| compound | space group | method | energy of formation [eV per atom] | measured |
|---|---|---|---|---|
| Hf3Zr2Ge3 | Cmcm | r2SCAN | -0.81 | - |
| Ba2CuO4 | I4/mmm | r2SCAN | -1.93 | - |
| chalcopyrite CdSnSb2 | - | HSE06+D3 | 0.00 | - |
| Li2C2O4 | P21/c | r2SCAN+rVV10 | -1.74 | formation enthalpy -1375 kJ/mol (powder, 298.15 K, solution calorimetry) |
| Sc17TiMo3O36 | P1 | r2SCAN | -3.47 | - |
| MgIn2SnAs4 | I-42m | r2SCAN | -0.40 | - |
| LaGaSe2 | Pm | r2SCAN | -1.60 | - |
| In7ZrV8O32 | C2/m | PBEsol | -2.18 | - |
| Ge2As2Te5 | P-3m1 | optB86b-vdW | -0.04 | - |
| SrCd15Be8O24 | P1 | r2SCANh | -1.82 | - |
| Bi2Sn4Se7 | C2/m | r2SCAN+rVV10 | -0.41 | - |
| Hf2Ge | P-62m | r2SCAN | -0.67 | - |
| A15 Zr3Au | - | r2SCAN | -0.38 | - |
| Hf7N8 | P-1 | r2SCAN+rVV10 | -1.99 | - |
| delafossite SmCuO2 | - | HSE06 | -2.43 | - |
| Nd3HoZr4O14 | R-3m | r2SCAN | -3.76 | - |